[DFT-r2SCAN] Ba2CrWO6 in Fm-3m: volume = 13 A^3/atom
[DFT-r2SCAN] Li3SrMnN3 in R-3: volume = 12 A^3/atom [experimental value: volume 11.82 Å³/atom (diffraction)]
[DFT-r2SCAN] LuF3 in P63/m: volume = 13 A^3/atom
[r²SCAN+U] Ra2GdWO6 in I4/mmm: volume = 16 A^3/atom
[DFT-r2SCAN] MnTcO3 in R-3: volume = 11 A^3/atom
[DFT-r2SCAN] WCl5 in C2/m: volume = 28 A^3/atom
[r²SCAN+rVV10] Al3SbTe6 in P31m: volume = 34 A^3/atom
[r²SCAN+U] GdCrTeO6 in P-31c: volume = 13 A^3/atom